Simulation summary

wurtzite CdSe (space group P6_3mc, no. 186), under biaxial strain of -1% in the (11-20) plane / PBEsol+D3(BJ) / calculated Eg (direct): 0.601 eV; vs observed: unstrained CdSe (P63mc): band gap = 1.74 eV (300 K)
HfCdAu2Se2Te2 (space group Fmm2, no. 42) / DD-PBE0 / calculated Eg (direct): 1.186 eV
OsTeSe (space group Pmn2_1, no. 31), same cell size and shape as FeTeSe / GW (G0W0 from HSE06) / calculated Eg (direct): 1.575 eV
ordered Mg0.6Zn0.4O (space group R-3m, no. 166) / HSE06 hybrid DFT / calculated Eg (direct): 4.714 eV
ordered Hg0.6Zn0.4Se (space group R3m, no. 160) / HSE06 hybrid DFT / calculated Eg (direct): 0.382 eV
FeSi-type RuSi, uniaxially strained by -1.5% along [001] / HSE06 hybrid DFT / calculated Eg (direct): 0.845 eV / ΔE vs. the undeformed cell: 2.244 meV atom⁻¹ / tension-positive uniaxial stress: -3.797 GPa; vs observed: unstrained RuSi (P213): band gap = 0.31 eV (activated resistivity)
Al4SrO7 (space group C2/c, no. 15) / optB86b-vdW / calculated Eg (direct): 3.860 eV; vs observed: Al4SrO7 (C2/c): optical gap = 5.11 eV (powder, doped with 15% Dy3+, combustion synthesis, UV absorption)
Ag2GeCdCl6 (space group R3) / evGW0@r2SCAN / calculated Eg (direct): 4.717 eV
Ba2HgTe2F2 (space group P-4m2) / PBEsol+D3 / calculated Eg (direct): 1.336 eV
ordered K2S0.5Se0.5 (space group P4/mmm, no. 123) / HSE06 hybrid DFT / calculated Eg (direct): 3.132 eV
AlGa3InN5 (space group R3m, no. 160) / HSE06 hybrid DFT / calculated Eg (direct): 1.940 eV
PbAt2 (space group P6_3mc, no. 186), uniaxially strained by -1.2% along [11-20] / CAM-B3LYP / calculated Eg (direct): 4.525 eV
BaSr2Zn3O6 (space group C2), at 3 GPa / DFT (PBEsol) / calculated Eg (direct): 2.362 eV
BiYCd2O6 (space group R3, no. 146) / DFT-LDA / calculated Eg (direct): 1.127 eV
calcite CaCO3 (space group R-3c), at 4 GPa / r2SCAN+rVV10 / calculated Eg (direct): 5.896 eV
GaYSc6O12 (space group R-3, no. 148) / HSEsol / calculated Eg (direct): 6.233 eV
InVO4 (space group Cmcm) / DFT-LDA / calculated Eg (direct): 3.249 eV
Al2In2Sc3N7 (space group R-3m, no. 166), under biaxial strain of +2% in the (0001) plane / vdW-DF-cx / calculated Eg (direct): 1.299 eV
ordered GeS0.8Se0.2 (space group R-3m, no. 166) / HISS+SOC / calculated Eg (direct): 0.307 eV
zinc-blende BP (space group F-43m, no. 216), sheared by +4.5% between the [001] and [110] axes / RS-DDH / calculated Eg (direct): 3.537 eV; vs observed: BP (F-43m): smallest direct gap = 4.25 eV (film, photo- and electroreflectance)
GeSi5 (space group I-4m2, no. 119), uniaxially strained by -1% along [110] / DFT-LDA / calculated Eg (direct): 0.475 eV
Au2InGaSe2Te2 (space group C2) / HSE06 hybrid DFT / calculated Eg (direct): 0.560 eV
Al2GaInN4 (space group P-42m, no. 111), under biaxial strain of +2% in the (001) plane / DSH / calculated Eg (direct): 3.416 eV
AlN (space group F-43m, no. 216), uniaxially strained by +0.75% along [111] / PBE0 / calculated Eg (direct): 6.441 eV; vs observed: AlN (F-43m): smallest direct gap = 5.93 eV (film, spectroscopic ellipsometry)